crystal & space group & case & functional & remark & result & lab value \\
\hline
Pd$_2$B & Pnnm & - & r2SCAN & - & a-axis length 4.705 angstrom; b-axis length 5.142 angstrom; length of lattice vector c 3.145 angstrom & a = 4.692, b = 5.127, c = 3.11 Å (diffraction, on the paper's own axes) \\
Ba$_2$UMnO$_6$ & Fm-3m & - & AM05+U & - & largest single-site spin moment (m$_{max}$) 4.506 Bohr magnetons & - \\
MgCuAs & P6$_3$mc & - & PBEsol & - & Hill-averaged shear modulus G$_H$ 31.74 GPa; Young's modulus (Voigt–Reuss–Hill average) 84.87 GPa; C11 137.0 GPa; C12 99.90 GPa; C13 43.71 GPa; C33 140.0 GPa & - \\
Sn$_4$Ge$_4$SSe$_7$ & Pm & substitutional bromine on the selenium site (site 5 of 5), substitution level 1/14 & r²SCAN+rVV10 & - & calculated largest spacing between adjacent energy levels near the Fermi level 0.690 eV; calculated gap between the highest occupied and lowest unoccupied levels 0.000 eV & - \\
Mo$_2$SSe$_3$ & P3m1 & neutral selenium on the sulfur site, 24 atoms per supercell, pure elements as reference & rev-vdW-DF2 & - & E$_f$ 0.48 eV & - \\
CsRu$_2$As$_2$ & I4/mmm & - & HSE06 & - & C33 46.64 GPa; C44 18.85 GPa; ν$_{VRH}$ 0.297; speed of sound (longitudinal, polycrystalline) 3.174 km/s; transverse sound velocity v$_t$ of the polycrystalline aggregate 1.705 km/s; elastic Debye temperature θ$_D$ 195.0 K & - \\
RbK₂P & Fm3̄m, cubic & (110) face, 16.8 Å thick & PBEsol & - & conduction band minimum below the vacuum level 2.06 eV & - \\
Ba$_2$AgLiTe$_2$F$_2$ & P-4m2 & - & PBEsol & - & atomic volume 24.0 Å³/atom & - \\
InGa$_2$P$_2$Sb & Cm & neutral antimony on the indium site, cell size N$_{atoms}$ = 36 & r2SCAN & - & avg. 1NN radial relaxation around the defect (+ outward, − inward) 0.125 angstrom; greatest distance moved by any host atom 0.290 angstrom & - \\
Hf$_2$ZrC$_3$ & I4/mmm & (110) surface plane, d$_{slab}$ = 4.6 Å & HSE06 & doubtful & workfunction 3.15 eV & - \\
Ag$_2$PbGeS$_4$ & Ama2 & - & PBEsol & - & calculated largest spacing between adjacent energy levels near the Fermi level 1.134 eV; calculated gap between the highest occupied and lowest unoccupied levels 1.134 eV & band gap 1.68 eV (orthorhombic) \\
Mo2Se3Te & Pm & neutral Se-on-Te antisite, 24-atom cell, from the pure elements & rVV10 & - & E$_f$ -0.30 eV & - \\
Cd$_2$SSe & I4$_1$/amd & (110) surface plane, d$_{slab}$ = 3.9 Å & LDA & doubtful: it includes the strain energy of another functional's geometry & surface formation energy 0.54 J m⁻² & - \\
Li$_2$Cu$_2$TeO$_6$ & C2/m & substitutional sodium on the lithium site, substitution level 1/8 & PBEsol+DMFT & - & largest persistent d-electron local moment in the paramagnet 0.928 Bohr magnetons; largest instantaneous d-electron local moment 0.971 Bohr magnetons & - \\
B$_6$P$_2$AsSb$_3$ & P3m1 & neutral vacant antimony site (site 1 of 3), 48 atoms per supercell, pure elements as reference & LDA & doubtful: it includes the strain energy of another functional's geometry & E$_f$ 4.90 eV & - \\
ZrWC$_2$ & P3 & - & TM & - & density of states N(E) averaged over approximately E$_F$ ± 0.4 eV 0.427 states/eV per atom & - \\
Rh$_2$Ni$_3$ & R-3m & (10-11) surface plane, d$_{slab}$ = 8.9 Å & PBEsol & - & total magnetic moment per atom 0.56 μB/atom & - \\
Ir$_6$Zn$_5$Ge & Cmmm & neutral germanium on the zinc site (site 3 of 3), 36 atoms per supercell, pure elements as reference & MACE-MPA-0 (machine-learned potential) & - & E$_f$ -0.44 eV & - \\
fct CoPt & - & substitutional lead on the cobalt site, substitution level 1/16 & PBEsol & - & energy of substitution 1.15 eV & - \\
Zr$_4$NO & I4$_1$md & (110) surface plane, d$_{slab}$ = 8.0 Å & r2SCAN & - & density of states N(E) averaged over approximately E$_F$ ± 0.2 eV 1.098 states/eV per atom & - \\
Ti5Ni7 & P-3m1 & (10-10) surface, 12.4 Å film & r²SCAN+rVV10 & - & density of states N(E) averaged over approximately E$_F$ ± 0.2 eV 1.181 states/eV per atom & - \\
CsAgTeS3 & P21/c & (001) surface, 4.1 Å film & HSE06 & - & valence band maximum below the vacuum level 4.90 eV & - \\
Nb$_4$InC$_2$O & P-6m2 & neutral vacant niobium site (6-fold site), cell size N$_{atoms}$ = 32 & TM & doubtful: the average over energy may be far from the value at the Fermi level itself, and can even change the other way & density of states N(E) averaged over approximately E$_F$ ± 0.4 eV 0.401 states/eV per atom & - \\
OsAl & Pm-3m & - & HSE06 & doubtful: it includes the strain energy of another functional's geometry & formation energy -0.45 eV per atom & formation enthalpy -77 kJ/mol (powder, direct synthesis calorimetry) \\